Calculated properties

Calculations on Al4As3P [P-43m, cubic] with DFT (r2SCAN) yield a volume of 22 Å³ per atom. With DFT-PBEsol, we obtain for MgTiO3 [C2/m] a volume of 10 Å³ per atom. Experiment gives MgTiO3 (R-3) a volume of 10.26 Å³/atom (diffraction). Calculations on ZrTiO4 [Cmmm, orthorhombic] (-0.8% biaxial strain in the (100) plane) with optB88-vdW yield a volume of 12 Å³ per atom. With PET-MAD-S 1.6 (machine-learned potential), we obtain for NaCl-type AgF (+1.5% biaxial strain in the (001) plane) a volume of 15 Å³ per atom. Measurements on unstrained AgF (Fm-3m) find a volume of 14.89 Å³/atom (diffraction).